DFT results

HSE06 run on LuScN2 (space group P4/mmm) finished: calculated Eg^dir = 0.79 eV, theoretical density = 8.29 g/cm3, decomposition energy (negative if stable) = 46 meV per atom
HSE06 run on LiY2AgS4 (space group P2/m) finished: calculated Eg^dir = 3.09 eV
HSE06 run on Bi2IBr (space group C2/m) finished: calculated Eg^dir = 1.35 eV [measured: BiBr0.5I0.5 (alloy, C2/m): band gap 0.1 eV (77 K, laser ARPES on cleaved)]
r2SCAN+rVV10 run on CsRb2Ag3Sb2 (space group R-3m) finished: calculated Eg^dir = 1.55 eV
r2SCAN run on RbIrPbH6 (space group P3m1) finished: calculated Eg^dir = 2.52 eV
HSE06 run on BiMgO(BO3) (space group Pnma) finished: calculated Eg^dir = 4.54 eV, calculated Eg^SOC = 4.12 eV
HSE06 run on BiBr2Cl (space group C2/m) finished: calculated Eg^dir = 3.74 eV
HSE06+D3 run on Cd2IBr3 (space group Pmn21) finished: calculated Eg^dir = 2.72 eV, theoretical density = 5.49 g/cm3, decomposition energy (negative if stable) = 35 meV per atom
HSE06 run on K2Li3LuO4 (space group P-1) finished: calculated Eg^dir = 4.96 eV
HSE06 run on trigonal Li2ZrF6 finished: calculated Eg^dir = 9.23 eV, theoretical density = 3.62 g/cm3, decomposition energy (negative if stable) = -16 meV per atom
HSE06 run on RbCaI3 (space group Pnma) finished: calculated Eg^dir = 4.64 eV
HSE06 run on In2Se3 (space group Cm) finished: calculated Eg^dir = 1.31 eV [measured: In2Se3 (phase not stated): smallest direct gap 1.42 eV (direct)]